HSE06 hybrid DFT gives CaY2ZrO6 (calcium yttrium zirconium oxide) (Ibca, no. 73) a computed smallest direct band-gap energy Eg,dir of 5.32 eV.
HSE06 hybrid DFT predicts that La2AlO3N (I4mm) has a computed smallest direct band-gap energy Eg,dir of 2.22 eV, a crystal density of 6.78 g/cm3 and a decomposition energy ΔEd (compound minus competing phases) of 73 meV per atom.
HSE06 hybrid DFT predicts that ordered AlAs0.5P0.5 (I-42d, no. 122) has a computed smallest direct band-gap energy Eg,dir of 2.15 eV, a crystal density of 3.06 g/cm3 and a decomposition energy ΔEd (compound minus competing phases) of 4 meV per atom.
PBE+U gives SrFe2O4 (strontium iron oxide) (Ama2, no. 40) a computed smallest direct band-gap energy Eg,dir of 2.95 eV.
HSE06 hybrid DFT gives ordered Mg0.8Cd0.2Te (R3m, no. 160) a computed smallest direct band-gap energy Eg,dir of 2.55 eV.
r²SCAN+rVV10 predicts that Li3Mn2AsTe2 (P4/nmm) has a computed smallest direct band-gap energy Eg,dir of 1.75 eV.
In experiments on RbAu(IO3)4 (C2), the band gap is 2.5 eV. r²SCAN+rVV10 gives RbAu(IO3)4 (C2, no. 5) a computed smallest direct band-gap energy Eg,dir of 2.73 eV.
As measured, LiGaSiS4 (monoclinic) has a density of 2.565 g/cm³ (from X-ray cell). HSEsol predicts that LiGaSiS4 (I-4, no. 82) has a computed smallest direct band-gap energy Eg,dir of 4.06 eV and a crystal density of 2.74 g/cm3.
HSE06 hybrid DFT predicts that PbMg2F6 (P4/mmm) has a computed smallest direct band-gap energy Eg,dir of 6.87 eV and a crystal density of 4.93 g/cm3.
HSEsol predicts that CuAl2PN4 (P-42m, no. 111) has a computed smallest direct band-gap energy Eg,dir of 3.12 eV and a crystal density of 4.37 g/cm3.
r²SCAN+U+rVV10 predicts that LiFeRuI6 (lithium iron ruthenium iodide) (P312, no. 149) has a computed smallest direct band-gap energy Eg,dir of 0.56 eV.
HSE06 hybrid DFT predicts that NOI (Pmc21) has a computed smallest direct band-gap energy Eg,dir of 2.18 eV.